Computed values

WVN<sub>2</sub> (Pmm2), -1.6% uniaxial strain along [001]
functional: LAK
calculated E<sub>g</sub>: 0.0 eV

SnGeS<sub>4</sub>, 2D form, +2% uniaxial strain in its plane, at right angles to a shortest lattice vector
functional: PBEsol
calculated E<sub>g</sub>: 0.8 eV

ZnMgO<sub>2</sub> (Pmc2<sub>1</sub>), +2% uniaxial strain along [100], other dimensions held
functional: PBE0@PBE
calculated E<sub>g</sub>: 4.5 eV
experiment: ZnMgO2 (alloy, P63mc): band gap = 4.5 eV (film)

Sn<sub>2</sub>OF<sub>2</sub> (C2/m), -1.5% uniaxial strain along [001]
functional: HSE06@PBE
calculated E<sub>g</sub>: 3.2 eV